First-principles data

We ran HSE06 on Rb2AgCoCl6 (P-3m1) and found that its a-axis lattice constant is 7.037 angstrom, its unit cell dimension c is 6.728 angstrom, its ρ_calc is 3.167 g/cc, its mean nearest-neighbour distance is 2.541 angstrom and its minimum atomic pair distance r_min is 2.268 angstrom.

We ran HSE06 on N on the O site in Na2LaO6I (R-3) (substituted fraction x = 1/18) and found that its a-axis lattice constant is 5.828 angstrom, its unit cell dimension c is 14.19 angstrom, its d_avg (doped site to nearest atom) is 1.951 angstrom and its change in cell volume per atom is 0.881 %.

We ran r2SCAN on Na on the Nb site in NbRh (P4/mmm) (substituted fraction x = 1/16) and found that its a-axis lattice constant is 2.867 angstrom, its unit cell dimension c is 3.807 angstrom, its average distance from the dopant site to its 12 nearest neighbors is 2.839 angstrom and its change in cell volume per atom is 0.091 %.

We ran r2SCAN on Sb on the Se site (next to 4 Zn) in ordered Cd0.25Zn0.75Se (P-4m2) (substituted fraction x = 1/16) and found that its a-axis lattice constant is 4.067 angstrom, its unit cell dimension c is 11.84 angstrom, its average distance from the dopant site to its 4 nearest neighbors is 2.585 angstrom and its change in cell volume per atom is 1.347 %.

When Al substituting for In (next to 4 Ag and 8 Ti) in Ti4AgIn3 (Fmmm) (1 in 12) is calculated with r2SCAN, the a-axis lattice constant is 5.873 angstrom, the lattice parameter b is 5.877 angstrom, the unit cell dimension c is 16.90 angstrom, the average distance from the dopant site to its 12 nearest neighbors is 2.892 angstrom and the change in cell volume per atom is -0.934 %.

When wolframite-type MgMoO4 (P2/c) is calculated with r2SCAN, the a-axis lattice constant is 4.682 angstrom, the lattice parameter b is 5.694 angstrom, the unit cell dimension c is 4.888 angstrom and the conventional unit cell angle β is 90.03 deg.

When Ni on the Al site in Sr3Al2As4 (C2/c) (substituted fraction x = 1/8) is calculated with r2SCAN, the a-axis lattice constant is 13.58 angstrom, the lattice parameter b is 10.49 angstrom, the unit cell dimension c is 6.756 angstrom, the average distance from the dopant site to its 4 nearest neighbors is 2.431 angstrom and the change in cell volume per atom is -0.993 %.

When Ti2Mn2NiRuAl2 (P-4m2) is calculated with r2SCAN, the a-axis lattice constant is 4.269 angstrom, the unit cell dimension c is 5.923 angstrom, the ρ_calc is 6.451 g/cc, the mean nearest-neighbour distance is 2.576 angstrom and the average bond length from Ru to its 14 closest atoms is 2.751 angstrom.

We ran HSE06 on Sr2Ta2O7 (C2/m) and found that its a-axis lattice constant is 6.791 angstrom, its lattice parameter b is 10.35 angstrom, its unit cell dimension c is 5.702 angstrom, its ρ_calc is 5.497 g/cc, its mean nearest-neighbour distance is 1.967 angstrom and its conventional unit cell angle β is 101.8 deg.

We ran r2SCAN on C on the N site in La4NS3Cl3 (P63mc) (substituted fraction x = 1/4) and found that its a-axis lattice constant is 9.462 angstrom, its unit cell dimension c is 7.053 angstrom, its average distance from the dopant site to its 4 nearest neighbors is 2.401 angstrom and its change in cell volume per atom is 0.448 %.

When Y4ZnGa3 (Pmm2) is calculated with r2SCAN, the a-axis lattice constant is 4.094 angstrom, the lattice parameter b is 4.278 angstrom and the unit cell dimension c is 10.93 angstrom.

We ran r2SCAN on In3GaAl2As6 (Cm) and found that its a-axis lattice constant is 13.80 angstrom, its lattice parameter b is 4.157 angstrom and its unit cell dimension c is 11.79 angstrom.

We ran r2SCAN on Ti substituting for Hf in Hf2Ge (I4/mcm) (1 in 16) and found that its a-axis lattice constant is 6.584 angstrom, its unit cell dimension c is 5.266 angstrom, its average distance from the dopant site to its 15 nearest neighbors is 3.180 angstrom and its change in cell volume per atom is -0.884 %.

We ran PBEsol on Ni on the Rh site in Hf3FeRh2 (P4/mmm) (substituted fraction x = 1/8) and found that its a-axis lattice constant is 3.171 angstrom, its unit cell dimension c is 9.637 angstrom, its average distance from the dopant site to its 8 nearest neighbors is 2.757 angstrom and its change in cell volume per atom is -0.795 %.

We ran r2SCAN on YAgSeTe (Cmm2) and found that its a-axis lattice constant is 9.458 angstrom, its lattice parameter b is 10.37 angstrom and its unit cell dimension c is 4.423 angstrom.

We ran r2SCAN on Ti2RhSi2 (P4/mbm) and found that its a-axis lattice constant is 6.108 angstrom and its unit cell dimension c is 3.892 angstrom.

When rock-salt YP (Fm-3m) is calculated with r2SCAN, the a-axis lattice constant is 5.682 angstrom. Experiment gives it a = 5.661 Å (X-ray diffraction).

When B on the Te site in rock-salt GaTe (substituted fraction x = 1/16) is calculated with r2SCAN, the a-axis lattice constant is 5.787 angstrom, the average distance from the dopant site to its 6 nearest neighbors is 2.305 angstrom and the change in cell volume per atom is -3.917 %.

We ran r2SCAN on Na on the Zn site in chalcopyrite ZnSiP2 (substituted fraction x = 1/8) and found that its a-axis lattice constant is 5.422 angstrom, its unit cell dimension c is 10.52 angstrom, its average distance from the dopant site to its 4 nearest neighbors is 2.592 angstrom and its change in cell volume per atom is 2.149 %.

When Nb on the Ti site in TiIrZn2 (F-43m) (substituted fraction x = 1/8) is calculated with r2SCAN, the a-axis lattice constant is 6.122 angstrom, the average distance from the dopant site to its 8 nearest neighbors is 2.683 angstrom and the change in cell volume per atom is 0.544 %.

When ZrGe2Si3N8 (Imm2) is calculated with r2SCAN, the a-axis lattice constant is 5.744 angstrom, the lattice parameter b is 5.823 angstrom and the unit cell dimension c is 8.182 angstrom.

When VGeO4 (I41md) is calculated with HSE06, the a-axis lattice constant is 6.225 angstrom, the unit cell dimension c is 5.875 angstrom, the ρ_calc is 5.473 g/cc, the mean nearest-neighbour distance is 1.877 angstrom and the minimum atomic pair distance r_min is 1.873 angstrom.

When HfTa5Mo4 (P4/mmm) is calculated with r2SCAN, the a-axis lattice constant is 3.238 angstrom, the unit cell dimension c is 16.52 angstrom, the ρ_calc is 14.07 g/cc, the mean nearest-neighbour distance is 2.788 angstrom and the minimum atomic pair distance r_min is 2.732 angstrom.

We ran r2SCAN on Al2CO (I-42d) and found that its a-axis lattice constant is 4.409 angstrom and its unit cell dimension c is 9.171 angstrom.

We ran r2SCAN on Ti3Ru8Al5 (I4mm) and found that its a-axis lattice constant is 4.264 angstrom and its unit cell dimension c is 24.10 angstrom.

When Rh2CoSe6 (C2/m) is calculated with PBEsol, the a-axis lattice constant is 18.28 angstrom, the lattice parameter b is 3.650 angstrom, the unit cell dimension c is 4.821 angstrom, the ρ_calc is 7.626 g/cc, the mean nearest-neighbour distance is 2.402 angstrom and the conventional unit cell angle β is 90.03 deg.

We ran HSE06 on Sb on the Bi site in Bi2Se3O10 (C2/c) (substituted fraction x = 1/4) and found that its a-axis lattice constant is 16.36 angstrom, its lattice parameter b is 7.703 angstrom, its unit cell dimension c is 8.137 angstrom, its average distance from the dopant site to its 7 nearest neighbors is 2.503 angstrom and its change in cell volume per atom is 0.465 %.

We ran r2SCAN on Tl on the Ga site in La4Ga2Al (R-3m) (substituted fraction x = 1/8) and found that its a-axis lattice constant is 5.311 angstrom, its unit cell dimension c is 25.86 angstrom, its average distance from the dopant site to its 11 nearest neighbors is 3.448 angstrom and its change in cell volume per atom is 1.536 %.

We ran r2SCAN on Na2Li2HfO4 (C2/m) and found that its a-axis lattice constant is 10.90 angstrom, its lattice parameter b is 3.189 angstrom and its unit cell dimension c is 7.735 angstrom.

When Pt on the Pd site in YPdAu4 (R3m) (12.5% Pt substitution) is calculated with r2SCAN, the a-axis lattice constant is 5.433 angstrom, the unit cell dimension c is 13.35 angstrom, the average distance from the dopant site to its 6 nearest neighbors is 2.736 angstrom and the change in cell volume per atom is 0.092 %.

We ran r2SCAN on Ga on the In site in Pt9ZnIn2 (P4/mmm) (substituted fraction x = 1/4) and found that its a-axis lattice constant is 3.966 angstrom, its unit cell dimension c is 11.83 angstrom, its average distance from the dopant site to its 12 nearest neighbors is 2.787 angstrom and its change in cell volume per atom is -1.288 %.

We ran HSE06 on Te on the Zn site in ZnAl2O4 spinel (Fd-3m) (substituted fraction x = 1/8) and found that its a-axis lattice constant is 8.164 angstrom, its average distance from the dopant site to its 4 nearest neighbors is 2.218 angstrom and its change in cell volume per atom is 3.114 %.